According to DFT-LDA, tetragonal Sn4SSe3 (space group P4/mmm, no. 123) has a volume of 24.8 Å^3/atom.
At the r2SCAN+D3(BJ)-ATM level, trigonal Al2AsSb (space group P3m1, no. 156) shows a volume of 25.8 Å^3/atom.
According to GGA-PBEsol, orthorhombic ZrMoP2 (space group Imm2, no. 44) has a volume of 16.0 Å^3/atom.
According to GGA-PBE, monoclinic CuIn4 (space group C2/m, no. 12) has a volume of 24.2 Å^3/atom.
According to PET-OMat-S (machine-learned potential), tetragonal Co3Pt2Si10 (space group I4/mmm, no. 139) has a volume of 14.1 Å^3/atom.
According to rVV10, trigonal Co2Au3In3 (space group P3m1, no. 156) (uniaxially strained by -3% along [0001]) has a volume of 21.6 Å^3/atom.
According to r²SCAN, Pt has a volume of 15.3 Å^3/atom. Experimentally, it has a volume of 15.08 Å³/atom (diffraction).
At the MACE-MPA-0 (machine-learned potential) level, rhombohedral TlAuP2 (space group R3m, no. 160) shows a volume of 24.6 Å^3/atom.
At the SevenNet-l3i5 (machine-learned potential) level, TiCoPtAl (space group P4mm) shows a volume of 13.9 Å^3/atom.
According to GGA-PBE, tetragonal MnFeCo3Pd3 (space group P4mm, no. 99) (ε_biax = +0.8% in the (001) plane) has a volume of 13.3 Å^3/atom.
At the PET-OMat-S (machine-learned potential) level, orthorhombic InGa2As3 (space group Imm2, no. 44) shows a volume of 25.7 Å^3/atom.
According to MACE-MPA-0 (machine-learned potential), hexagonal Nb3W2Si3 (space group P63/mcm, no. 193) has a volume of 15.6 Å^3/atom.